Simulation summary

1. GaAlAs2 in P3m1, +3.6% biaxial strain in the (0001) plane: DFT (r2SCAN) a 4.144 Å, c lattice constant 13.01 Å, density 4.233 g/cm³, avg. NN distance r_NN 2.473 Å, shortest As nearest-neighbour distance 2.472 Å, maximum distance from As to its first-shell neighbors 2.519 Å
2. CdO5Sn2 in #63, on the lattice of ZnSn2O5: DFT (PBE) calculated E_g 0.7 eV
3. Ga3InSb4 in #115, Pmm2 order: PET-OMat-S (machine-learned potential) energy relative to the P-4m2 ordering 0.000 meV atom⁻¹
4. Si3Sb4 in P63/m, +3% uniaxial strain along [1-100]: DFT (PBEsol) (remark: doubtful) density of states within about 0.4 eV of the Fermi energy 0.312 states/eV per atom
5. ZrTiTaN3 in P3m1: DFT (PBEsol) density of states within about 0.2 eV of the Fermi energy 0.400 states/eV per atom
6. PbHg6Se7 in R3m: DFT (PBE) density 7.253 g/cm³, avg. NN distance r_NN 2.731 Å, a 4.452 Å, c lattice constant 78.59 Å, mean distance between the Se site and its first-shell neighbors 2.742 Å
7. MnO2S2V in #6, at 8 GPa: DFT (r2SCAN) density of states within about 0.2 eV of the Fermi energy 0.394 states/eV per atom, spin polarization near the Fermi level 78.57 %, maximum atom-resolved spin moment 3.410 Bohr magnetons
8. Cs2F6Ge in #225, on the lattice of Cs2SiF6: DFT (PBEsol) calculated direct band gap 6.402 eV
9. Y3NbO7 in Cmmm, at 10 GPa: DFT (PBE) hole eff. mass (directional harmonic avg.) 1.508 m₀
10. CePO4 in P6222: PET-OMat-S (machine-learned potential) average volume per atom 16 Å^3/atom; vs observed: CePO4 (P21/c): volume = 12.45 Å³/atom (diffraction)
11. rock-salt ClLi in #225, -1% biaxial strain in the (001) plane: DFT (PBEsol) (remark: doubtful) hole eff. mass (directional harmonic avg.) 1.077 m₀
12. As3Sn5 in #160: DFT (PBE) density of states within about 0.2 eV of the Fermi energy 0.572 states/eV per atom
13. Cd2SnCuO4 in Pmm2: DFT (PBEsol) maximum atom-resolved spin moment 0.513 Bohr magnetons
14. Nb3Ag in Pm-3m: DFT (PBE) average volume per atom 18 Å^3/atom
15. cubic perovskite F3KMg in #221, +1% biaxial strain in the (110) plane, other dimensions held: DFT (PBE) minimum optical phonon frequency ω_min at the Γ point (imaginary modes negative) 133.4 cm^-1, average ε_∞ 2.042, polarization-averaged long-wavelength refractive index 1.429; vs observed: unstrained F3KMg (Pm-3m): electronic permittivity = 1.85 (single crystal, infrared reflectivity at room temperature), refractive index = 1.392 (at 589 nm)
16. RbCl in Fm-3m, on the lattice of CsCl: PET-MAD-S 1.6 (machine-learned potential) (remark: without LO-TO splitting) top zone-centre optical mode 76 cm^-1; vs observed: unstrained RbCl (NaCl structure, Fm-3m): zone-centre TO phonon = 124 cm⁻¹ (80 K, inelastic neutron scattering)
17. O6Si2Zr in #21: SevenNet-0 (machine-learned potential) average volume per atom 18 Å^3/atom
18. Bi2CaMg2 in #164, -1.5% uniaxial strain along [11-20]: B3LYP calculated direct band gap 1.790 eV
19. N-phase NaNbO3: vdW-DF2 calculated direct band gap 2.727 eV; vs observed: NaNbO3 (Pbcm): smallest direct gap = 4.45 eV (295 K, spectroscopic ellipsometry)
20. tetrataenite (FeNi): DFT (PBEsol) net magnetization 1.6 μ_B/atom; vs observed: Fe0.5Ni0.5 (alloy, Fm-3m): saturation moment per atom = 1.65 μB (magnetisation)
21. rhodochrosite (MnCO3) in R-3c, +1% biaxial strain in the (10-10) plane: DFT (PBEsol) maximum atom-resolved spin moment 4.458 Bohr magnetons, strain energy per atom 0.964 meV atom⁻¹, average in-plane stress (tensile positive) 1.628 GPa; vs observed: unstrained MnCO3 (calcite, R-3c): ordered moment = 5 μB (for Mn)
22. Nb3Sn2Ta3 in #25, +2% uniaxial strain along [100]: PET-OMat-S (machine-learned potential) strain energy per atom 3.527 meV atom⁻¹, axial stress under uniaxial loading (tensile positive) 2.827 GPa
23. C14 HfAl2 in P63/mmc, +1% biaxial strain in the (0001) plane: DFT (PBEsol) strain energy per atom 2.810 meV atom⁻¹, average in-plane stress (tensile positive) 2.721 GPa
24. NaO4SbV in #95: PBE+U net magnetization 0.0 μ_B/atom
25. Sr3HfTi2O9 in P4/mmm, -0.5% biaxial strain in the (100) plane: SevenNet-0 (machine-learned potential) average volume per atom 13 Å^3/atom
26. InLiSe4Zn2 in #121, at 0.5 GPa: DFT (PBE) a 5.816 Å, c lattice constant 11.73 Å, density 4.759 g/cm³, avg. NN distance r_NN 2.507 Å
27. Al2Ru in #139, at 12 GPa: MACE-MPA-0 (machine-learned potential) (remark: without LO-TO splitting) top zone-centre optical mode 470 cm^-1
28. Sc2Ge2S5 in P-3m1: DFT-LDA conduction-band effective mass 0.36 m₀
29. GePb in #216: DFT (PBE) (remark: doubtful: it includes the strain energy of another functional's geometry) E − E(I-4m2) -43.60 meV atom⁻¹
30. AsGaN4Sc2 in #6: MACE-MPA-0 (machine-learned potential) minimum optical phonon frequency ω_min at the Γ point (imaginary modes negative) 81.91 cm^-1
31. delafossite AgO2Sc: DFT-LDA calculated direct band gap 2.758 eV
32. GeSi7 in #25: DFT (r2SCAN) hole eff. mass (directional harmonic avg.) 0.206 m₀